Simulation summary

[optB88-vdW] RuAsP [Pmn21]: me* = 0.73 m_0
[GGA-PBEsol] Cs2YbCl4 [I4/mmm], +1.5% biaxial strain in the (001) plane, other dimensions held (remark: doubtful; 4f levels left out): calculated lowest direct band-gap energy E_dir = 5.128 eV
[r2SCAN meta-GGA] CdCs₂Te₂ [Ibam, No. 72] (remark: doubtful): mh* (harmonic average over directions) = 1.457 m_0
[GGA-PBEsol] Mg₂Se₃SiTe [Cm, No. 8]: relative permittivity εr (electronic contribution, averaged over directions) = 5.636, directionally averaged long-wavelength refractive index = 2.374
[GGA-PBEsol] YOF [Pnma]: mean atomic volume = 13.4 Å^3/atom; vs experimental value: YOF (R-3m): volume 13.10 Å³/atom (diffraction)
[HSE06 hybrid DFT] Cu₄NbRh [F4̄3m, No. 216], at a pressure of 3 GPa: frequency of the lowest Γ-point optical mode (negative values denote imaginary frequencies) = 89.48 cm^-1
[EAM (force field)] Au₅Ta [C2/m, No. 12] (remark: doubtful: it relaxed to a cell whose proportions differ from the given one's by over 8%): mean atomic volume = 17.4 Å^3/atom
[mBEEF] CuNiZr₄ [I422, No. 97]: density of states within about 0.2 eV of the Fermi energy = 1.021 states/eV per atom
[HSE06 hybrid DFT] Cu₂SrTe₂ [I4/mmm, No. 139], +2.4% [100] uniaxial strain: mean atomic volume = 25.1 Å^3/atom
[r2SCAN meta-GGA] AuCuSn [Imm2, No. 44]: calculated bandgap = 0.00 eV
[r2SCAN-L] AlZn3 [R-3m]: density of states within about 0.2 eV of the Fermi energy = 0.290 states/eV per atom, average electron speed at the Fermi level = 13.60 10⁵ m/s
[r2SCAN meta-GGA] FeIr₄ [R3̄m, No. 166] (remark: without LO-TO splitting): ω_max(Γ) = 281 cm^-1
[GGA-PBEsol] CuPt₂W [P4/mmm, No. 123], biaxial ε∥ = +0.75%, (100) plane: density of states within about 0.2 eV of the Fermi energy = 0.467 states/eV per atom, average electron speed at the Fermi level = 5.504 10⁵ m/s, energy difference ΔE with respect to the unstrained lattice = 2.272 meV atom⁻¹, mean in-plane normal stress in the tension-positive convention = 3.402 GPa
[AM05] ClFeNaO₆ [P312, No. 149]: maximum spin magnetic moment on a single atom = 1.601 Bohr magnetons
[r2SCAN+SOC] AuIn₃Sb₂Te₂ [P4̄m2, No. 115]: mean atomic volume = 34.3 Å^3/atom
[GGA-PBEsol] Na3MoO3F3 [R3], -1.5% biaxial strain in the (0001) plane: frequency of the lowest Γ-point optical mode (negative values denote imaginary frequencies) = 128.0 cm^-1, relative permittivity εr (electronic contribution, averaged over directions) = 2.562, directionally averaged long-wavelength refractive index = 1.601, optical birefringence (extraordinary minus ordinary) = -0.094
[HSE06 hybrid DFT] InGaAl2AsPSb2 [P1]: average distance between As and its 4 nearest neighbours = 2.544 Å
[GGA-PBEsol] Mg₅O₇Zn₂ [I4/mmm, No. 139]: me* = 0.30 m_0
[PET-OMAD-S (machine-learned potential)] B19 MoRh, -1.2% [010] uniaxial strain (remark: without LO-TO splitting): ω_max(Γ) = 214 cm^-1
[GGA-PBEsol] Be₅Cd₂Te₇ [R3m, No. 160]: me* = 0.38 m_0
[GGA-PBEsol] CrB-type yttrium monosilicide, +1.6% [100] uniaxial strain: frequency of the lowest Γ-point optical mode (negative values denote imaginary frequencies) = 147.0 cm^-1
[r2SCAN meta-GGA] Ni₃Si₂Zn [P6/mmm, No. 191]: mean atomic volume = 12.9 Å^3/atom
[r2SCAN meta-GGA] 2H-copper(I) aluminate [P6₃/mmc, No. 194]: mean atomic volume = 9.9 Å^3/atom; vs experimental value: volume 9.99 Å³/atom (diffraction)
[HSE06 hybrid DFT] Bi₂O₂Sr₅ [P4/mmm, No. 123]: mean atomic volume = 28.9 Å^3/atom
[DFT-LDA] BaMg₂S₃ [P3̄m1, No. 164]: me* = 0.48 m_0
[GGA-PBEsol] AlCuRh₂ [P4/mmm, No. 123]: Drude plasma energy ħω_p along the c axis = 5.112 eV, ⟨ρλ⟩ (orientational average) = 7.912 10⁻¹⁶ Ω m², in-plane ρλ product = 8.397 10⁻¹⁶ Ω m², out-of-plane (c-axis) ρλ product = 7.094 10⁻¹⁶ Ω m², VRH Poisson's ratio = 0.321, longitudinal sound velocity vl (polycrystalline) = 5.910 km s⁻¹
[WC] CaCuF₆ [R3̄, No. 148] (remark: doubtful: the average over energy may be far from the value at the Fermi level itself, and can even change the other way): density of states within about 0.2 eV of the Fermi energy = 0.650 states/eV per atom
[rVV10] GaSbSe₄ [P4̄2c, No. 112], in the unit cell of GaPSe₄: calculated bandgap = 0.66 eV
[DFT-LDA] GeLiNaSe₄Zn [Pc, No. 7] (remark: doubtful: it includes the strain energy of another functional's geometry): formation energy = -0.69 eV/atom
[rev-vdW-DF2] Au₄In₅Mg₃ [P4̄3m, No. 215]: density of states within about 0.4 eV of the Fermi energy = 0.372 states/eV per atom
[DFT-LDA] SrCa2CuN [P4/mmm] (remark: doubtful: it includes the strain energy of another functional's geometry): formation energy = -0.46 eV/atom
[PET-MAD-S 1.6 (machine-learned potential)] Li3H2F [P-3m1] (remark: without LO-TO splitting): ω_max(Γ) = 1115 cm^-1